Task: estimate the r²SCAN result for hexagonal palladium monotelluride.
Answer: lattice constant a 4.183 Å, lattice parameter c 5.734 Å, volumetric mass density 8.944 g/cm3, average distance from each atom to its closest neighbor 2.809 Å and separation of the closest pair of atoms 2.809 Å
In the lab, it shows a = 4.13, c = 5.66 Å (NiAs type) and a density of 9.18 g/cm³ (kotulskite, nickeline type).

Q: What does HSE06+D3 give for CaZnAsCl in R-3m?
A: The lattice constant a is 4.133 Å, the lattice parameter c is 38.17 Å, the volumetric mass density is 3.808 g/cm3, the average distance from each atom to its closest neighbor is 2.628 Å and the mean interlayer spacing ⟨d⟩ is 12.72 Å.

Task: estimate the r²SCAN result for ScZr5Zn4 in P4/mmm.
Answer: lattice constant a 3.301 Å and lattice parameter c 17.89 Å

Task: estimate the r²SCAN result for Y3Sc2AlPN5 in P1 (pair in the far arrangement).
Answer: lattice constant a 6.745 Å, length of lattice vector b 6.771 Å, lattice parameter c 7.908 Å and shortest P–P distance 4.198 Å

Q: What does r²SCAN give for karrooite (magnesium dititanate)?
A: The lattice constant a is 3.738 Å, the length of lattice vector b is 9.728 Å, the lattice parameter c is 10.00 Å, the volumetric mass density is 3.652 g/cm3, the average distance from each atom to its closest neighbor is 1.891 Å and the average distance from Ti to its 6 nearest neighbors is 1.978 Å.
When it is measured, a = 3.745, b = 9.749, c = 9.991 Å (powder XRD, on the paper's own axes) and the density is 3.66 g/cm³ (theoretical full density).

Task: estimate the r²SCAN result for Sb on the Mo site (Sb_Mo) in Ni2Mo3O8 in P6_3mc (substitution level 1/6).
Answer: lattice constant a 5.979 Å, lattice parameter c 9.602 Å, avg. dopant–NN distance (6 neighbors) 2.000 Å and lattice volume change on a per-atom basis 2.139 %

Q: What does r²SCAN give for Cd on the Al site (Cd_Al) (4-fold site) in LaAl in Cmcm (6.25% Cd substitution)?
A: The lattice constant a is 9.471 Å, the length of lattice vector b is 7.813 Å, the lattice parameter c is 5.777 Å, the avg. dopant–NN distance (4 neighbors) is 2.845 Å and the lattice volume change on a per-atom basis is 0.630 %.

Q: What does r²SCAN give for vanadium on the Si site in AlSiCN in P3m1 (substitution level 1/18)?
A: The lattice constant a is 3.098 Å, the lattice parameter c is 5.027 Å, the avg. dopant–NN distance (4 neighbors) is 1.940 Å and the lattice volume change on a per-atom basis is 0.558 %.

Task: estimate the r²SCAN result for In substituting for Sn in La8CuSn2 in P-1 (1 in 6).
Answer: lattice constant a 5.298 Å, length of lattice vector b 6.984 Å, lattice parameter c 10.41 Å and lattice volume change on a per-atom basis -0.042 %

Task: estimate the r²SCAN result for vanadium on the Mo site (6-fold site) in tetragonal pentamolybdenum trisilicide in I4/mcm (10% V substitution).
Answer: lattice constant a 9.631 Å, lattice parameter c 4.842 Å, avg. dopant–NN distance (6 neighbors) 2.498 Å and lattice volume change on a per-atom basis -1.271 %

Task: estimate the r²SCAN result for Ti substituting for Nb in NbW3Mo2C3 in P3m1 (1 in 4).
Answer: lattice constant a 3.064 Å, lattice parameter c 14.03 Å, avg. dopant–NN distance (3 neighbors) 2.121 Å and lattice volume change on a per-atom basis -0.432 %

Task: estimate the r²SCAN result for RbNa5As2 in P3m1.
Answer: lattice constant a 5.069 Å, lattice parameter c 10.24 Å, volumetric mass density 2.553 g/cm3, average distance from each atom to its closest neighbor 3.010 Å and average distance from Rb to its 11 nearest neighbors 3.634 Å